DFT results

formula; symmetry; functional; remark; result; measured
hexagonal BiMgCs; P6_3/mmc, hexagonal; hybrid DFT (HSE06); -; calculated direct gap E_g^dir 0.63 eV; -
Ba2AsCl; R-3m; HSE06+D3; -; "calculated direct gap E_g^dir 1.69 eV; calculated band gap with SOC 1.63 eV; mass density 4.60 g/cm^3; decomposition energy ΔE_d (compound minus competing phases) -1 meV atom⁻¹"; -
trigonal Re2Zn4Te3O20; P-3, trigonal; hybrid DFT (HSE06); -; "calculated direct gap E_g^dir 1.83 eV; calculated band gap with SOC 1.80 eV"; -
orthorhombic SrSiB2O6; Ibam, orthorhombic; hybrid DFT (HSE06); -; calculated direct gap E_g^dir 6.59 eV; -
tetragonal CuYF4; I4_1/a, tetragonal; hybrid DFT (HSE06); -; "calculated direct gap E_g^dir 3.26 eV; calculated band gap with SOC 3.23 eV"; -
orthorhombic In2Sr9As6Te3; Pmmn, orthorhombic; hybrid DFT (HSE06); -; "calculated direct gap E_g^dir 0.98 eV; calculated band gap with SOC 0.90 eV"; -
tetragonal SrLi2SiO4; I-42m, tetragonal; hybrid DFT (HSE06); -; "calculated direct gap E_g^dir 7.41 eV; mass density 3.62 g/cm^3; decomposition energy ΔE_d (compound minus competing phases) 12 meV atom⁻¹"; -
tetragonal HgSr4As2S2; I4/mmm, tetragonal; hybrid DFT (HSE06); -; "calculated direct gap E_g^dir 1.55 eV; calculated band gap with SOC 0.67 eV"; -
rhombohedral SnGeSe2; R3m, rhombohedral; hybrid DFT (HSE06); -; "calculated direct gap E_g^dir 0.44 eV; calculated band gap with SOC 0.39 eV"; -
orthorhombic Sn4HfO10; Cmmm, orthorhombic; hybrid DFT (HSE06); -; "calculated direct gap E_g^dir 3.08 eV; calculated band gap with SOC 3.09 eV"; -
monoclinic MnCsSe2; C2/c, monoclinic; hybrid DFT (HSE06); -; calculated direct gap E_g^dir 1.11 eV; -
tetragonal OsHoSr2O6; I4/m, tetragonal; hybrid DFT (HSE06); 4f levels left out; calculated direct gap E_g^dir 2.47 eV; -
tetragonal ZnCdGe2As4; I-4, tetragonal; hybrid DFT (HSE06); -; "calculated direct gap E_g^dir 0.71 eV; calculated band gap with SOC 0.62 eV"; -
cubic CuLiTe; F-43m, cubic; r2SCAN+rVV10; -; calculated direct gap E_g^dir 1.55 eV; -
trigonal Pb2K2Si2O7; P-3m1, trigonal; hybrid DFT (HSE06); -; "calculated direct gap E_g^dir 4.44 eV; calculated band gap with SOC 4.19 eV"; -
trigonal AlInAg2O4; P-3m1, trigonal; hybrid DFT (HSE06); -; "calculated direct gap E_g^dir 3.06 eV; calculated band gap with SOC 2.07 eV; mass density 6.80 g/cm^3; decomposition energy ΔE_d (compound minus competing phases) 97 meV atom⁻¹"; -
orthorhombic GaInO3; Pnma, orthorhombic; hybrid DFT (HSE06); -; "calculated direct gap E_g^dir 3.45 eV; calculated band gap with SOC 3.45 eV"; GaInO3 (β-Ga2O3 type, C2/m): band gap 3.3 eV (approximate)
orthorhombic Ca3Ba2C3P2; Pnma, orthorhombic; DFT (r2SCAN); -; calculated direct gap E_g^dir 1.58 eV; -
orthorhombic GaPd2NaSe4; Pmmn, orthorhombic; hybrid DFT (HSE06); -; "calculated direct gap E_g^dir 1.44 eV; calculated band gap with SOC 1.18 eV; mass density 5.78 g/cm^3; decomposition energy ΔE_d (compound minus competing phases) 54 meV atom⁻¹"; -
tetragonal Mg2Gd2CaSi3O12; I4_1/acd, tetragonal; hybrid DFT (HSE06); -; calculated direct gap E_g^dir 5.57 eV; -
orthorhombic BiSbO3; P2_12_12, orthorhombic; hybrid DFT (HSE06); -; calculated direct gap E_g^dir 3.05 eV; -
BaBeGeO4; P21/c; hybrid DFT (HSE06); -; calculated direct gap E_g^dir 5.88 eV; -
cubic Sn3Mg2Se7S; P2_13, cubic; hybrid DFT (HSE06); -; calculated direct gap E_g^dir 1.54 eV; -
triclinic Sn2K3CsCl8; P1, triclinic; r2SCAN+rVV10; -; calculated direct gap E_g^dir 3.84 eV; -
orthorhombic CuPSe2; Pbcn, orthorhombic; hybrid DFT (HSE06); -; "calculated direct gap E_g^dir 1.65 eV; calculated band gap with SOC 1.22 eV"; -
RbInO2; P3121; hybrid DFT (HSE06); -; calculated direct gap E_g^dir 3.19 eV; -
trigonal Nb2NaKTe4; P-3m1, trigonal; hybrid DFT (HSE06); -; "calculated direct gap E_g^dir 1.12 eV; calculated band gap with SOC 0.88 eV"; -
monoclinic TaSbO4; Cc, monoclinic; hybrid DFT (HSE06); -; "calculated direct gap E_g^dir 3.91 eV; calculated band gap with SOC 3.78 eV"; TaSbO4 (Pna21): band gap 3.7 eV (powder, diffuse reflectance)
orthorhombic AlLiCs2As2; Cmce, orthorhombic; hybrid DFT (HSE06); -; "calculated direct gap E_g^dir 1.95 eV; calculated band gap with SOC 1.84 eV"; -
Li3TlGa2O6; Cmc21; hybrid DFT (HSE06); -; "calculated direct gap E_g^dir 2.24 eV; calculated band gap with SOC 2.24 eV"; -
trigonal PrLaF6; P321, trigonal; hybrid DFT (HSE06); 4f levels left out; calculated direct gap E_g^dir 9.93 eV; -
orthorhombic PtSrO3; Pbca, orthorhombic; hybrid DFT (HSE06); -; calculated direct gap E_g^dir 3.79 eV; -